{"formula": "Al2TaNbN4O2", "sg": "P1, triclinic", "case": "(001)-plane biaxial strain: -2%", "xc": "SevenNet-l3i5+D3(BJ) (machine-learned potential)", "atomic volume [Å³ per atom]": 16}
{"formula": "Ca4InBi", "sg": "P4mm, tetragonal", "xc": "PET-MAD-S 1.6 (machine-learned potential)", "atomic volume [Å³ per atom]": 34}
{"formula": "zinc-blende ZnS", "case": "(001)-plane biaxial strain: -1.2%", "expt.": "unstrained ZnS (F-43m): volume 20.51 Å³/atom (diffraction)", "xc": "LDA", "atomic volume [Å³ per atom]": 19}
{"formula": "Ge2SiN4", "sg": "Cc, monoclinic", "case": "shear strain of +2.25% between the [010] and [001] directions", "xc": "GGA-PBEsol", "ΔE vs. the undeformed cell [meV atom⁻¹]": 1.624, "shear stress τ [GPa]": 2.173}
{"formula": "LaLuO3 (lanthanum lutetium oxide)", "sg": "P3m1, trigonal", "expt.": "LaLuO3 (perovskite, Pnma): optical gap 5.6 eV", "xc": "LDA (VWN)", "calculated direct band gap [eV]": 4.276}
{"formula": "K2Se3 (potassium triselenide)", "sg": "Cmc21, orthorhombic", "case": "(010)-plane biaxial strain: -2%", "xc": "LDA", "remark": "doubtful", "CBM effective mass [mₑ]": 0.64}
{"formula": "Ca2Y2CAs2", "sg": "P-6m2, hexagonal", "xc": "GGA-PBEsol", "atomic volume [Å³ per atom]": 25}
{"formula": "zircon-type scandium phosphate", "sg": "I41/amd, tetragonal", "case": "-1.5% uniaxial deformation along [110]", "xc": "GGA-PBEsol", "ΔE vs. the undeformed cell [meV atom⁻¹]": 0.893, "σ_uniaxial (tensile > 0) [GPa]": -1.702}
{"formula": "B2 VRu", "sg": "Pm-3m", "case": "+1% biaxial strain in the (001) plane", "expt.": "unstrained VRu (Pm-3m): volume 13.50 Å³/atom (diffraction)", "xc": "r²SCAN", "atomic volume [Å³ per atom]": 13}
{"formula": "CaY2CrO6", "sg": "R-3, rhombohedral", "case": "(0001)-plane biaxial strain: -3%", "xc": "GGA-PBEsol", "net magnetization [μ_B/atom]": 0.2}
{"formula": "CuCo7", "sg": "P4/mmm, tetragonal", "xc": "GGA-PBEsol", "atomic volume [Å³ per atom]": 11}
{"formula": "Cd2SeTe", "sg": "R3m", "xc": "GGA-PBE", "relative energy vs. the Pmc21 polymorph [meV atom⁻¹]": 3.74}